DFT results

compound  symmetry  system  expt.  theory  remark  result
ordered MnPS₁.₅Se₁.₅  Cm, No. 8  -1.5% biaxial strain parallel to (001), zero out-of-plane strain  unstrained MnPS1.5Se1.5 (alloy, layered rhombohedral, MnPSe3 type, R-3): ordered moment 4.37 μB (for Mn, 15 K, neutron magnetic PDF)  DFT-LDA  -  largest spin moment on one atom 4.382 μB; energy relative to the unstrained cell 4.043 meV/atom; mean in-plane stress, positive in tension -2.211 GPa
Al3PAs2  Imm2  -  -  PET-MAD-S 1.6 (machine-learned potential)  -  volume 22.1 Å³ per atom
alpha-Al  -  pressure: 3 GPa  Al (Fm-3m) at ambient pressure: volume 16.60 Å³/atom (diffraction)  PET-OMat-S (machine-learned potential)  -  volume 15.9 Å³ per atom
Fe3 Na3 Ni1 O8  R-3m, No. 166  -  -  GGA-PBEsol  doubtful  net moment 0.20 μB per atom
Bi1 Li2 Nb1 O6  R3, No. 146  (10-10)-plane biaxial strain: +2%  -  GGA-PBE  -  lattice constant c 14.46 Å; density 5.830 g/cm³; mean distance to the nearest neighbour 1.993 Å; shortest distance from Li to its first shell of neighbours 1.997 Å; longest distance from Li to its first shell of neighbours 2.304 Å; strain normal to the (10-10) plane -1.162 %
Ag1 Pt1 Ru2  P3m1, No. 156  pressure: 8 GPa  -  GGA-PBEsol  -  volume 14.1 Å³ per atom
WMoO6  P21/m  -  -  HSE06@PBE  -  calculated band gap 1.77 eV
Li1 Ni1 O4 V1  Cmcm, No. 63  [010]–[100] shear strain: +1.8%  -  PBE+U  -  net moment 0.29 μB per atom
CdHgTe2  Pmc21  +3.6% uniaxial strain along [100], other dimensions held  -  r²SCAN  -  mean distance to the nearest neighbour 2.866 Å; shortest distance from Cd to its first shell of neighbours 2.865 Å; longest distance from Cd to its first shell of neighbours 2.883 Å
LaTiAl2O6  I-42m  at 1.5 GPa  -  GGA-PBEsol  -  net moment 0.10 μB per atom
HfZrSe4  P-3m1  -  -  DFT-LDA  doubtful: the gap is so narrow that the bands may be crossed or inverted  calculated band gap 0.03 eV
As1 Ga1 In2 Sb2  Pmn2₁, No. 31  uniaxially strained by -1.2% along [100]  -  GGA-PBEsol  -  energy relative to the unstrained cell 1.014 meV/atom; uniaxial stress, positive in tension -0.856 GPa
Hf3Ti2Ga3  P63/mcm  +1.6% biaxial strain in the (0001) plane  -  GGA-PBEsol  -  largest spin moment on one atom 0.025 μB; energy relative to the unstrained cell 9.072 meV/atom; mean in-plane stress, positive in tension 4.330 GPa
Te4 Ti1 W1  P-6m2, No. 187  constrained to the NbWTe₄ lattice  -  rev-vdW-DF2  -  mean distance to the nearest neighbour 2.761 Å; mean distance from the Ti site to its 6 nearest neighbours 2.767 Å
o-HfO₂  Pca2₁, No. 29  -  HfO2 (phase not stated): band gap 5.8 eV  PBE+U  -  calculated band gap 4.33 eV
GaBNAs  P-6m2  -  -  PBEsol+D3(BJ)  doubtful: it relaxed to a cell whose proportions differ from the given one's by over 8%  volume 16.3 Å³ per atom
Mo2 N3 W1  P-6m2, No. 187  (11-20)-plane biaxial strain: +2%  -  DFT-LDA  -  density of states within about 0.4 eV of the Fermi level 0.505 states/eV per atom
ZrSnTe4  P-4m2  -  -  AM05  doubtful: it includes the strain energy of another functional's geometry  energy of formation -0.32 eV per atom
wurtzite SiC  -  -  -  MACE-MPA-0 (machine-learned potential)  -  energy relative to the Imm2 structure -637.2 meV/atom
Al2 Co1 Ru1  P4/mmm, No. 123  -  -  GGA-PBEsol  -  energy of formation -0.62 eV per atom
ordered Ba₀.₅Sr₀.₅Zr₀.₅Hf₀.₅O₃  Pmmm, No. 47  pressure: 5 GPa  -  GGA-PBE  -  calculated smallest direct gap 3.503 eV
Au6 Cs4 S5  P31m, No. 157  uniaxially strained by -1.5% along [11-20]  unstrained Au6 Cs4 S5 (P31m): volume 32.04 Å³/atom (diffraction)  PET-OMat-S+D3(BJ) (machine-learned potential)  -  volume 32.1 Å³ per atom
Au1 Ga1 Te2  P3m1, No. 156  (0001)-plane biaxial strain: +2%  -  DFT-LDA  -  lattice constant a 4.480 Å; lattice constant c 6.947 Å; density 7.178 g/cm³; mean distance to the nearest neighbour 2.656 Å; shortest distance from Te to its first shell of neighbours 2.603 Å; longest distance from Te to its first shell of neighbours 2.791 Å
antiperovskite Ni₃ZnN  -  -  -  BLYP  -  density of states within about 0.2 eV of the Fermi level 0.711 states/eV per atom